Calculations on ordered MgAs0.5P1.5 [C2, no. 5] with SCAN+rVV10 yield a volume of 21.8 Å³ per atom.
Calculations on Sc2OSeF2 [R-3m, no. 166] with evGW@r2SCAN yield a theoretical smallest direct gap of 4.451 eV.
Calculations on 2H-WTe2 with r2SCAN+rVV10 yield a volume of 25.8 Å³ per atom.
With PBEsol, we obtain for CsGeTeS2 [P1, no. 1] (remark: without LO-TO splitting) a highest zone-center phonon frequency of 478 cm⁻¹.
Calculations on Ga2Te5 [I4/m] (+2.25% uniaxial strain along [100], other dimensions held) with MACE-MPA-0 (machine-learned potential) yield a lowest optical phonon at the zone centre (negative if imaginary) of 53.04 cm⁻¹.
With HSE06, we obtain for CaZrP [P4/nmm] a theoretical band gap of 0.00 eV.
Calculations on Hf4W [I4/m, no. 87] with PBEsol yield a formation energy of 0.06 eV per atom.
Calculations on Ta3Mo2WB6 [C2, no. 5] with PBEsol yield a density of states within about 0.4 eV of the Fermi level of 0.343 states/eV per atom, a shear modulus (Hill average) of 209.4 GPa, a Young's modulus (Hill average) of 515.6 GPa, a highest zone-centre vibration of the computed cell of 692.4 cm⁻¹, an energy of mixing from TaMoB2 and TaWB2 in the Amm2 structure of -1.414 meV/atom and a Poisson's ratio (Hill average) of 0.232.
Calculations on ordered Ga0.6Al0.4P0.4Sb0.6 [R3m, no. 160] with SevenNet-0 (machine-learned potential) yield a lowest optical phonon at the zone centre (negative if imaginary) of 27.16 cm⁻¹.
With r²SCAN, we obtain for Zn5Sn3Se8 [R-3m, no. 166] a density of 6.262 g/cm³, a mean distance to the nearest neighbour of 2.735 Å, a lattice constant a of 7.888 Å, a lattice constant c of 19.41 Å and a mean distance from the Zn site to its 6 nearest neighbours of 2.724 Å.
With AFQMC, we obtain for ordered Ba0.5Sr0.5O [P4/mmm, no. 123] a cohesive energy of 5.108 eV/atom.
With r²SCAN, we obtain for RuRhZnSn [F-43m, no. 216] (remark: doubtful: differences from other cells or methods may come from unequal k-meshes, smearings or other settings; without LO-TO splitting) a highest zone-center phonon frequency of 209 cm⁻¹.
Calculations on Si-III (+1.8% shear strain between [001] and [110]) with r²SCAN yield a theoretical band gap of 0.00 eV. In the lab, unstrained Si (Ia-3) shows a band gap of 0.03 eV (far-infrared transmission).
With r2SCAN+D3(BJ)-ATM, we obtain for BaZnOS [P3m1] a volume of 21.2 Å³ per atom. Experiment gives BaZnOS (Cmcm) a volume of 19.47 Å³/atom (240 K, diffraction).
Calculations on Cs2SnI3Br [I4mm] with PBEsol (remark: doubtful: two programs disagree under PBEsol) yield a mean electronic relative permittivity of 5.894 and a long-wavelength refractive index (mean over directions) of 2.428.
Calculations on LiMn3S4F2 [P-3m1, no. 164] with r2SCAN+rVV10 yield a density of states within about 0.2 eV of the Fermi level of 0.265 states/eV per atom, a spin polarisation near the Fermi level of 93.06 % and a largest spin moment on one atom of 4.167 μB.